Simulation summary

r²SCAN run on Hf-Nb-Pt compound Hf₄Nb₃Pt (Im3̄m, #229) finished: volume = 19.2 Å³ per atom
r2SCAN+rVV10 run on Cs₂Sn₂O₃ (cesium tin oxide) (I2₁3, #199) finished: electron effective mass for density of states calculations = 1.79 m0, m*e along the lightest axis = 0.97 m0, m*e along the heaviest axis = 0.97 m0, vertical energy gap from the conduction band edge to the next band up = 0.10 eV, density of states effective mass of holes mdh = 0.35 m0, mh* along the lightest direction = 0.37 m0
r2SCAN+rVV10 run on Li₃Zn₂Si₂ (lithium zinc silicide) (P3m1, #156) finished: E_form = -0.13 eV per atom
HSE06 run on Cs₂LiVO₄ (cesium lithium vanadium oxide) (Cmc2₁, #36) finished: theoretical Eg (direct) = 5.71 eV
HSE06 with spin-orbit coupling run on CdAuKPo₂ (I4̄m2, #119) finished: SOC-included electronic gap at the HSE06 level = 0.00 eV, topologically nontrivial band gap calculated with HSE06 = 0.00 eV
vdW-DF-cx run on SiSe (Pnma) finished: volume = 21.0 Å³ per atom
linear response in PBEsol run on Rh-Pb compound RhPb (P6₃/mmc, #194) finished: λ = 0.30
r2SCAN+rVV10 run on MgInCl₃ (magnesium indium chloride) (Cmcm, #63) finished: volume = 24.0 Å³ per atom
r2SCAN+rVV10 run on Tl-Pb-Bi compound TlPb₂Bi (P4/mmm, #123) finished: E_form = 0.00 eV per atom
r²SCAN run on TaMoS₄ (tantalum molybdenum sulfide) (Pmm2, #25) finished: D_calc = 5.19 g/cm^3, energy above the lowest-energy combination of other phases = 30 meV per atom, E_coh = 5.30 eV per atom, DOS at the Fermi level = 0.36 per eV per atom
r²SCAN run on indium telluride chloride (InTeCl) (Pnnm, #58) finished: conduction-band effective mass = 0.26 m0
r2SCAN+rVV10 run on KTl₂NbTe₄ (potassium thallium niobium telluride) (I4̄2m, #121) finished: magnetic moment per atom = 0.00 μB per atom
r²SCAN run on BeMg₂Si₃N₆ (P2₁, #4) finished: magnetic moment per atom = 0.00 μB per atom
r²SCAN run on HgCdSe₄C₄N₄ (I4̄, #82) finished: static k value = 6.1
r2SCAN+rVV10 run on SrNiGe₂ (strontium nickel germanide) (Cmcm, #63) finished: volume = 19.5 Å³ per atom
r²SCAN run on Rb₂Te₃ (rubidium telluride) (Pnma, #62) finished: D_calc = 4.39 g/cm^3, energy above the lowest-energy combination of other phases = -28 meV per atom, E_coh = 2.54 eV per atom
r2SCAN+rVV10 run on LiSbTe₂ (R3̄m, #166) finished: magnetic moment per atom = 0.00 μB per atom
PBEsol run on vulcanite (copper monotelluride) finished: theoretical energy gap = 0.00 eV
r²SCAN run on K₂ZrP₂O₈ (P3̄, #147) finished: E_form = -2.82 eV per atom
r²SCAN run on Mg-Ag-Au-Bi compound Mg₄AgAu₂Bi (P4/mmm, #123) finished: r2SCAN resistivity of a square wire of width 8 nm at room temperature = 18.3 uOhm cm
rev-vdW-DF2 run on PdIBr (P2₁/c, #14) finished: volume = 28.7 Å³ per atom
a learned potential, Reuss's bound at 300 K, on a structure that the potential relaxed and DFT didn't run on Nb3Te4 (P63/m) finished: Reuss bulk modulus at room temperature from a machine-learning interatomic potential = 65.2 GPa; vs expt.: bulk modulus 70 GPa (synchrotron powder X-ray diffraction in a diamond anvil cell)
r2SCAN, for the best-conducting or the mean polarisation run on BaIn4 (I4/mmm) finished: lowest plasmon resonance energy (max-conductivity or avg. polarization) = 10.57 eV
r2SCAN+D4 run on lutetium oxyiodide (LuOI) (P4/nmm, #129) finished: electron effective mass for density of states calculations = 4.38 m0, minimum energy separation to the next conduction band for states near the CBM = 0.00 eV, m*e along the lightest axis = 1.57 m0, m*e along the heaviest axis = 4.84 m0, vertical energy gap from the conduction band edge to the next band up = 0.00 eV, density of states effective mass of holes mdh = 3.90 m0
DD-r2SCANH with spin-orbit coupling run on ScTeI (Pmmn, #59) finished: DD-r2SCANH minimum direct gap minus fundamental gap = 0.07 eV
r2SCAN+rVV10 run on vacancy-ordered layered perovskite cesium bismuth bromide finished: highest hole effective mass in any crystal direction = 2.41 m0, splitting between the top two valence bands at the VBM = 0.72 eV, minimum energy separation to the next conduction band for states near the CBM = 0.46 eV, minimum energy spacing between the highest and second-highest valence bands near the band edge = 0.52 eV, larger of the average electron and hole effective masses = 1.25 m0, heavier-to-lighter carrier mean effective mass ratio = 3.01
PBEsol run on Y-Co-Ga compound YCoGa₂ (Cmcm, #63) finished: square-wire resistivity ρ (w = 8 nm, T = 300 K) = 46.3 uOhm cm
HSE06 run on NaLaSe2 (R-3m) finished: theoretical Eg (direct) = 3.48 eV, D_calc = 4.65 g/cm^3, energy above the lowest-energy combination of other phases = -58 meV per atom
r²SCAN run on KPd₂P₂ (potassium palladium phosphide) (P4/mmm, #123) finished: D_calc = 4.91 g/cm^3, energy above the lowest-energy combination of other phases = 87 meV per atom, E_coh = 3.65 eV per atom, DOS at the Fermi level = 0.67 per eV per atom
HSE06 run on HgInF4 (P-1) finished: theoretical Eg (direct) = 4.36 eV, D_calc = 5.59 g/cm^3, energy above the lowest-energy combination of other phases = 14 meV per atom
rev-vdW-DF2 run on Sn2SeS (P21/m) finished: volume = 26.0 Å³ per atom
r²SCAN run on rubidium aluminate (RbAlO₂) (I4̄2d, #122) finished: static k value = 9.0